First-principles data

Q: What does r2SCAN+rVV10 give for the (210) surface of LiRh4InGa4 [P4/m]?
A: The electron work function is 3.89 eV.

Q: What does r2SCAN meta-GGA give for Na<sub>3</sub>BN<sub>2</sub> [No. 14]?
A: The ΔE<sub>f</sub> is -0.65 eV atom⁻¹.

Task: estimate the r2SCAN meta-GGA result for the NiBe<sub>3</sub>(101) surface [No. 139] (non-spin-polarized).
Answer: γ<sub>surf</sub> 2.47 J/m²

Q: What does r2SCAN+U give for the CuBe<sub>3</sub>AlO<sub>5</sub>(11-20) surface [No. 186]?
A: The γ<sub>surf</sub> is 1.51 J/m².

Q: What does r2SCAN meta-GGA give for TiPt<sub>5</sub>Cu<sub>4</sub> [No. 65]?
A: The ΔE<sub>f</sub> is -0.45 eV atom⁻¹.

Task: estimate the r2SCAN meta-GGA result for Hf3TaC4 [R-3m].
Answer: ρ<sub>calc</sub> 13.11 g/cm^3, decomposition energy ΔE<sub>d</sub> (compound minus competing phases) 10 meV per atom, cohesive energy 8.20 eV atom⁻¹ and DOS at E<sub>F</sub> 0.20 per eV per atom

Q: What does r2SCAN meta-GGA give for the MgBeTe<sub>2</sub>(210) surface [No. 33]?
A: The γ<sub>surf</sub> is 0.33 J/m².

Q: What does r2SCAN+rVV10 give for a neutral tellurium vacancy in 2H-molybdenum ditelluride (Te-rich regime)?
A: The formation enthalpy is 2.84 eV.

Q: What does r2SCAN meta-GGA give for CaCuN [P42/mmc]?
A: The incompressibility is 103 GPa.

Task: estimate the r2SCAN meta-GGA result for Hf<sub>3</sub>Ti<sub>3</sub>BBi<sub>2</sub> [No. 189].
Answer: ΔE<sub>f</sub> -0.37 eV atom⁻¹

Task: estimate the r2SCAN+rVV10 result for Ag (silver) [No. 8] (non-spin-polarized).
Answer: atomic volume 17.6 Å³ per atom
Experimentally, Ag (Fm-3m) has a volume of 17.06 Å³/atom (diffraction).

Task: estimate the r2SCAN meta-GGA result for the (10-10) surface of Hf2Ga2N [P63/mmc] (remark: on (10−10), next to Hf).
Answer: energy barrier for H<sub>2</sub> dissociation from the molecularly adsorbed state (r²SCAN) 0.15 eV, transition-state (TS) energy for H<sub>2</sub> splitting at the r2SCAN level -0.06 eV and r2SCAN dissociative adsorption energy of H<sub>2</sub> (adjacent fragments) -1.57 eV